Within r2SCAN with HSE06 band edges, a magnesium self-interstitial in MgCd7O8 in P3m1 (remark: further charges may be stable) is found to have a (+/2+) charge transition level above the VBM of 1.38 eV, a (+/2+) charge transition level below the CBM of 0.08 eV, a (0/+) charge transition level above the VBM of 1.44 eV and a (0/+) charge transition level below the CBM of 0.02 eV.
The (110) surface plane of CaSiP2 in I-42d (P termination above CaSi) was studied in r²SCAN, where its unoccupied surface-state position below the conduction band edge equals 0.48 eV and its mean in-plane tensile surface stress equals 1.1 N/m.
Within r²SCAN, the (011) surface plane of SrSiO3 in P-1 (O termination above Sr, from the bulk band edges) is found to have an E_vac − E_VBM of 6.48 eV.
Within HSE, O vacancy in AgCd2AlO4 in I-42m (remark: further charges may be stable) is found to have a (0/2+) charge transition level above the VBM of 0.85 eV and a (0/2+) charge transition level below the CBM of 0.51 eV.
The (103) surface plane of Sr3Cu2Sc2O5S2 in I4/mmm (ScO (out of CuScO2) termination above O, from the bulk band edges) was studied in r²SCAN, where its E_vac − E_VBM equals 3.44 eV.
The (001) surface plane of CaAl2O4-II (O termination above 2 O) was studied in r²SCAN, where its change in distance of the outermost O atoms from the slab midplane on relaxation equals -0.32 Å.
Within HSE, hydrogen at an interstitial site in kesterite AgCuZnSnSe4 is found to have a (0/+) charge transition level above the VBM of 0.79 eV and a (0/+) charge transition level below the CBM of 0.00 eV.
Within HSE, the (10-110) surface plane of Be2(BO3)F in R-3c (a half-occupied layer of F termination above O, from the bulk band edges) is found to have an electron affinity (EA) of 2.02 eV.
The (100) surface of RbAlF4 in P4/mbm (ending in F over RbAlF2, from the bulk band edges) was studied in r²SCAN, where its E_vac − E_VBM equals 8.33 eV.
A defect pair of carbon replacing oxygen and magnesium replacing gallium in monoclinic Ga2O3 was studied in r²SCAN, where its complex binding energy for C_{O} (q = +3) + Mg_{Ga} (q = -1) -> (C_{O}–Mg_{Ga}) (q = +2) (isolated defects minus complex) equals 1.12 eV, its complex binding energy for C_{O} (q = +1) + Mg_{Ga} (q = -1) -> (C_{O}–Mg_{Ga}) (q = 0) (isolated defects minus complex) equals 0.37 eV, its complex binding energy for C_{O} (q = 0) + Mg_{Ga} (q = -1) -> (C_{O}–Mg_{Ga}) (q = -1) (isolated defects minus complex) equals -1.02 eV and its complex binding energy for C_{O} (q = -1) + Mg_{Ga} (q = -1) -> (C_{O}–Mg_{Ga}) (q = -2) (isolated defects minus complex) equals -1.23 eV.
Within r2SCAN with HSE06 band edges, Sb vacancy in Sr2YSbO6 in P21/c (in the growth that favours it most) (remark: further charges may be stable) is found to have a defect formation energy with EF halfway between the VBM and CBM of 5.67 eV.
Within r2SCAN with HSE06 band edges, Ba on Rb's site in Rb2In2(Te4O10)(TeO3)2 in P-1 (in the growth that favours it most) is found to have a charge-state +1 formation energy (EF at the VB maximum) of -1.98 eV and a charge-state -1 formation energy (EF at the VB maximum) of 4.48 eV.
Within r²SCAN, Zn2SiO4-III is found to have an average volume per atom of 12.4 Å³/atom. When Zn2SiO4 (R-3) is measured, the volume is 12.46 Å³/atom (diffraction).
Lanthanum replacing calcium in CaAgScS3 in P2_1/m (growth conditions most conducive to defect formation) was studied in r2SCAN with HSE06 band edges, where its defect formation energy with EF halfway between the VBM and CBM equals 0.25 eV.
Within DD-RSH-CAM, a vacant fluorine site in CsAu2F7 in C2/c (8f site at (0.13, 0.03, 0.05)) is found to have a (0/+) charge transition level above the VBM of 3.89 eV, a (0/+) charge transition level below the CBM of 3.88 eV, a (-/0) charge transition level above the VBM of 6.13 eV and a (-/0) charge transition level below the CBM of 1.63 eV.
Within r²SCAN, a random alloy of MoTaB in I4/mcm (remark: The cell didn't keep the structure that is given, since the atoms of one kind of site moved 0.22 Å together, so its values are those of a distorted form) is found to have a mixing enthalpy ΔH_mix of -37.5 meV/atom, a ΔH_mix/[x(1 − x)] of -0.225 eV per shared site, a volumetric mass density of 12.41 g/cm3 and a unit-cell volume increase over the Vegard value of -0.1 %.
Within r2SCAN+rVV10, the (01-1) surface plane of C8H11NO7 in P-1 (H termination above O, a half-occupied layer of H, a half-occupied layer of H, H, NHO, H2O and H3O) is found to have a change in distance of the outermost H atoms from the slab midplane on relaxation of -0.89 Å.
Gallium replacing silicon in beta-SiB3 (Wyckoff position 8h (0, 0.15, 0.0), at the chemical potential limit most favourable to the defect) was studied in r2SCAN with HSE06 band edges (remark: further charges may be stable), where its charge-state 0 formation energy (EF at the VB maximum) equals 0.82 eV and its charge-state -1 formation energy (EF at the VB maximum) equals 1.91 eV.
Within r2SCAN+U, a random solid solution of Zn0.75Mg0.25V2O4 in I4_1/a is found to have an average volume per atom of 10.6 Å³/atom.
InAsS3 in Cmc2_1 was studied in r2SCAN+rVV10 with HSE06 band edges, where its p-type doping limit above the VBM equals 0.26 eV and its depth of the n-type pinning level below EC equals 0.63 eV.
Within r²SCAN, the (001) surface plane of BaCaGaF7 in P2/c (3 F termination above Ba) is found to have a change in distance of the outermost F atoms from the slab midplane on relaxation of -0.03 Å.
The (110) surface of Ag2GaBS4 in I-4 (ending in S over AgGa, from the bulk band edges) was studied in HSE, where its E_vac − E_VBM equals 6.36 eV.
Within r2SCAN+rVV10, the (001) surface of BaCaSb4 in Pm (ending in Sb over Sb and Ca and, on the other side, ending in Ba over Sb) is found to have an averaged surface energy E_surf of 0.86 J/m² and a mean surface stress (fxx + fyy)/2 (tension positive) of 0.2 N/m.
A random solid solution of SrGa1.5Al2.5O7 in C2/c was studied in r²SCAN, where its average nearest-neighbor distance d(Ga–O) equals 1.84 Å and its average nearest-neighbor distance d(Al–O) equals 1.77 Å.
Within r2SCAN+rVV10, C14H14Cl2CuN2 in P-1 is found to have a formation enthalpy of -0.11 eV/atom.
Within r2SCAN+rVV10, CuAuBr2Cl2 in C2/c is found to have a dNN(Cu–Cl) of 2.32 Å, a dNN(Au–Cl) of 2.34 Å and a dNN(Cu–Br) of 2.40 Å.
Within r²SCAN, a neutral vacant arsenic site in wurtzite GaAs (arsenic-rich environment) is found to have an energy of formation of 3.69 eV.
Within r2SCAN with HSE06 band edges, N on S's site in Zn3TeS2 in Cc (site 4a at 0.4 0.26 0.64, in the growth that favours it most) is found to have a defect formation energy with EF halfway between the VBM and CBM of 1.35 eV.
Within HSE, a vacant tellurium site in Cd4TeSeS2 in I-42m (remark: further charges may be stable) is found to have a (0/2+) charge transition level above the VBM of 1.12 eV and a (0/2+) charge transition level below the CBM of 0.48 eV.
The (100) surface plane of BiSeBr in Pnma (Se termination above Bi) was studied in r2SCAN+rVV10, where its change in distance of the outermost Se atoms from the slab midplane on relaxation equals 0.06 Å.
The (010) surface of MgB12C2 in Imma (ending in half a plane of Mg over BC, from the bulk band edges) was studied in r²SCAN, where its electron affinity (EA) equals 2.82 eV.
Within r2SCAN with HSE06 band edges, an oxygen self-interstitial in BaIn2O4 in P2_1/c (growth conditions most conducive to defect formation) (remark: further charges may be stable) is found to have a charge-state 0 formation energy (EF at the VB maximum) of 1.71 eV, a charge-state -1 formation energy (EF at the VB maximum) of 3.62 eV and a charge-state -2 formation energy (EF at the VB maximum) of 5.35 eV.